First-principles data

compound & space group & case & method & remark & result & experiment \\
\hline
AlInPSb & Pmm2, #25 & neutral Al vacancy, 32 atoms per supercell, pure elements as reference & r2SCAN & - & formation enthalpy 3.21 eV & - \\
ordered Sc$_{0.8}$In$_{0.2}$N & R$\bar{3}$m, #166 & neutral N vacancy (site 2 of 3), 30 atoms per supercell, pure elements as reference & PBE & doubtful: it includes the strain energy of another functional's geometry & formation enthalpy 1.97 eV & - \\
chalcopyrite GaLiTe$_{2}$ & - & - & PBEsol & - & formation energy from the elements -0.58 eV atom⁻¹ & - \\
Ca$_{2}$SiCO$_{6}$ & R32, #155 & substitutional Na on the Ca site, 25% Na-doped & PBE & - & unit-cell parameter a 5.304 angstrom; c 17.15 angstrom; average distance from the dopant site to its 6 nearest neighbors 2.504 angstrom; volumetric strain based on volume per atom 2.537 % & - \\
ZrNCl & R-3m & - & r²SCAN+D3(BJ) & - & m$_{e}$* 0.81 mₑ & - \\
In$_{2}$NP (11$\bar{2}$0) & P3m1, #156 & 5.8-Å-thick slab & WC & - & valence band maximum below the vacuum level 5.16 eV & - \\
NbAlO$_{4}$ & Pbcn, #60 & - & PBEsol & - & cell volume per atom 10.0 Å^3/atom & - \\
Al$_{2}$VSc & Pmmm, #47 & - & MACE-MPA-0 (machine-learned potential) & - & shear modulus (VRH average) 51.32 GPa; VRH Young's modulus 132.0 GPa; ν$_{VRH}$ 0.286; longitudinal wave velocity of the polycrystalline aggregate 6.771 km s⁻¹; shear sound speed (polycrystalline) 3.706 km s⁻¹; θ$_{D}$ from the mean sound velocity 481.8 K & - \\
rocksalt PbS & - & - & PBEsol & - & cell volume per atom 25.7 Å^3/atom & volume 25.86 Å³/atom (120 K, diffraction) \\
α-cristobalite-like CO2 & P41212 & (101) surface, 9.9 Å film & LDA & doubtful: it includes the strain energy of another functional's geometry & surface energy 0.19 J/m2 & - \\
ZrTiN2 & Pmmn & (010) surface, 8.8 Å film & PET-OMAD-S (machine-learned potential) & - & surface energy 1.28 J/m2 & - \\
TiHf$_{2}$Si$_{3}$C$_{6}$ & P31m, #157 & - & SevenNet-0 (machine-learned potential) & - & compression modulus 193 GPa & - \\
bulk Janus 3R-MoSSe & - & nanosheet, 4 layers thick & HSE06 & doubtful: the step to a band edge, which was taken from another method's bands, may not hold here & WF 3.49 eV & - \\
ZnLi$_{2}$Si$_{3}$ & Cm, #8 & substitutional Al on the Si site (next to 6 Li, 1 Si and 3 Zn), 1-in-12 replacement & PBE & - & mean density of states in a window of roughly ±0.4 eV centred on E$_{F}$ 0.197 states/eV per atom & - \\
GaSb (100) & I$\bar{4}$m2, #119 & 16.4-Å-thick slab & LDA & - & mean density of states in a window of roughly ±0.2 eV centred on E$_{F}$ 0.397 states/eV per atom & - \\
rhombohedral CsGeI$_{3}$ & - & - & r2SCAN & - & unit-cell parameter a 8.443 angstrom; c 10.83 angstrom; mass per unit volume 4.369 g/cc; ⟨d$_{NN}$⟩ 3.045 angstrom; mean bond length at the Cs site for 12-fold coordination 4.289 angstrom & a = 8.358, c = 10.61 Å (293 K, diffraction) \\